Y2V2O7 (Fd-3m), at 4.5 GPa | r2SCAN | atomic volume: 11.1 Å³ per atom
rhombohedral NbRuCoAl9 (R3, no. 146) | PBEsol | atomic volume: 14.8 Å³ per atom
hexagonal GeSc2HfO6 (P-6m2, no. 187) | r2SCAN | atomic volume: 12.6 Å³ per atom
orthorhombic HfTe5 (Cmcm, no. 63), under uniaxial strain of +1.5% in the [001] direction | rev-vdW-DF2 | atomic volume: 33.5 Å³ per atom [expt.: unstrained HfTe5 (Cmcm): volume = 32.95 Å³/atom (diffraction)]
tetragonal Mn5ZnGa4 (P4/mmm, no. 123) | PBEsol | atomic volume: 12.7 Å³ per atom
tetragonal ordered Rb0.5K0.5HI2 (I4, no. 79) | HSE06 | atomic volume: 37.8 Å³ per atom
tetragonal ScPt5In2 (I4/mmm, no. 139) | PET-OMAD-S (machine-learned potential) | atomic volume: 16.4 Å³ per atom
triclinic PdO2F2 (P-1, no. 2), +1.6% biaxial strain parallel to (100) | rev-vdW-DF2 | atomic volume: 13.0 Å³ per atom